formula & space group & case & functional & remark & result & experimental value \\
\hline
Cd3ZnTe4 & Amm2 & -3% uniaxial strain along [100] & GGA-PBEsol & without LO-TO splitting & highest Γ-point phonon frequency 167 cm-1 & - \\
NaIn2I3 & Immm & - & LDA & - & lowest zone-center optical phonon frequency (negative if imaginary) 16.47 cm-1; average high-frequency dielectric constant 7.132; orientationally averaged refractive index in the long-wavelength limit 2.671 & - \\
In2GaAsSb2 & P3m1 & biaxial ε∥ = +1.5%, (0001) plane & rev-vdW-DF2 & doubtful: the cell isn't fully relaxed & E_strained − E_unstrained 3.591 meV/atom; average in-plane stress (tensile positive) 1.270 GPa & - \\
Ga3P2As & P3m1 & biaxial ε∥ = -3%, (0001) plane & r2SCAN-L & - & E_strained − E_unstrained 25.24 meV/atom; average in-plane stress (tensile positive) -6.390 GPa & - \\
ScPtZn & I4mm & - & TM & - & average volume per atom 16 Å³/atom & - \\
NaLi2Sb & R3m & - & GGA-PBEsol & - & calculated E_gap 0.5 eV & - \\
NbIrPb & F-43m & - & GGA-PBEsol & doubtful & direction-averaged hole mass mh (harmonic mean) 0.705 m₀ & - \\
Sr4S3Se & Pm-3m & - & GGA-PBEsol & - & bulk modulus B 51 GPa & - \\
Ga4NP2Sb & P3m1 & uniaxial [1-100] strain of +2%, laterally clamped & AM05 & - & density of electronic states g(E) within roughly 0.2 eV on either side of the Fermi level 0.110 states/eV per atom & - \\
TiS2 & P4_2/mnm & under an applied pressure of 2 GPa & LDA & - & average volume per atom 18 Å³/atom & TiS2 (C2/m) at ambient pressure: volume = 39.12 Å³/atom (diffraction) \\
Ba2CdC3N6 & C2/m & - & BLYP & doubtful: the cell and its end members may not have kept one structure & enthalpy of mixing ΔH_mix from the R-3m end members CdCN2 and BaCN2 21.25 meV/atom & - \\
ScInGaN3 & P3m1 & +0.75% uniaxial strain along [0001] & PBE0 & - & calculated E_gap 3.5 eV & - \\
MnNi2Ga & P4/mmm & at the lattice parameters of MnIr2Ga & HSE & - & lowest zone-center optical phonon frequency (negative if imaginary) 107.7 cm-1 & - \\
1T-SiTe2 & P-3m1 & uniaxial [11-20] strain of -1% & HSE06+D3(BJ) & without LO-TO splitting & highest Γ-point phonon frequency 363 cm-1 & - \\
In4AuSbAs4 & Imm2 & - & HSE & doubtful & enthalpy of mixing ΔH_mix from the Imm2 end members In4AuSb5 and In4AuAs5 -23.68 meV/atom & - \\
YOsGe3 & I4mm & - & HSE & - & average volume per atom 19 Å³/atom & - \\